DFT results

TcBr<sub>3</sub> in No. 148 was studied in r2SCAN+rVV10, where its density equals 5.28 g/cm³, its energy above competing phases equals 26 meV/atom and its cohesive energy equals 3.28 eV/atom. MnV2O5 in Cc was studied in r2SCAN+U, where its net magnetic moment equals 0.00 μB per atom. Within r2SCAN+D4, Si<sub>2</sub>N<sub>2</sub>H<sub>3</sub>Cl<sub>13</sub> in No. 1 is found to have a formation energy of -0.76 eV per atom. Within DFT (LDA), ScP<sub>2</sub> in No. 14 (compare: mixture) is found to have a volume in LDA of 15.93 Å³ per atom and a formation energy in LDA of -1.065 eV per atom. Within DFT-r2SCAN, PbO in P213 is found to have a volume of 19.8 Å³ per atom. In the lab, PbO (P4/nmm) shows a volume of 19.63 Å³/atom (78 K, diffraction). FeRuF<sub>6</sub> in No. 2 was studied in PBE+U, where its net magnetic moment equals 0.00 μB per atom. Within DFT-r2SCAN, Mn2GeAs in P-6m2 is found to have a formation energy of -0.29 eV per atom. HgO in No. 91 was studied in r2SCAN+D4, where its formation energy equals -0.35 eV per atom. When HgO (yellow, orthorhombic, Pnma) is measured, the formation enthalpy is -90.83 kJ/mol, or -0.4707 eV/atom (298 K).